Simulation summary

Hg5Mg2Se7 (space group #166) by SevenNet-l3i5 (machine-learned potential) → volume 24 Å³ per atom
BiAs7O12 (space group #1) by r2SCAN+D3(BJ) → volume 15 Å³ per atom
AlB2N2P (space group #156), pressure: 6 GPa by MACE-MPA-0 (machine-learned potential) → volume 9 Å³ per atom
Nb4MoSi3C8 (space group #156), (0001) in-plane biaxial strain of +1.6% by r2SCAN → volume 13 Å³ per atom
PdCu2Zn2 (space group #166) by PET-OMat-S (machine-learned potential) → volume 13 Å³ per atom
C12H30I4N2 (space group #12), pressure: 6 GPa by PBEsol → volume 8 Å³ per atom [lab value: C12H30I4N2 (C2/m) at ambient pressure: volume = 11.72 Å³/atom (295 K, diffraction)]
SmNiRuGe2 (space group #119) by r2SCAN → volume 18 Å³ per atom
PbSnSe2 (space group Amm2), +2% uniaxial strain along [010] by rev-vdW-DF2 → volume 28 Å³ per atom
Al2InGa5As7Sb (space group #6) by vdW-DF3-opt2 → volume 25 Å³ per atom
NbSeSH (space group #160), uniaxial strain ε = -1.5% along [11-20] by PET-OMat-S+D3(BJ) (machine-learned potential) → volume 15 Å³ per atom
Y3Rh2NiIn3 (space group #189) by PBEsol → volume 20 Å³ per atom
RbLiZnTe2 (space group #119) by PET-OMAD-S (machine-learned potential) → volume 29 Å³ per atom
CoAg2PdIn2 (space group #156) by r2SCAN → volume 17 Å³ per atom
Lu2AlSi2 (space group #71) by r2SCAN → volume 19 Å³ per atom [lab value: volume = 19.07 Å³/atom (diffraction)]
Nb16CuPt (space group #65), (010) in-plane biaxial strain of +1.6% by PBEsol → volume 17 Å³ per atom
Pb7Si (space group #115) by LAK → volume 42 Å³ per atom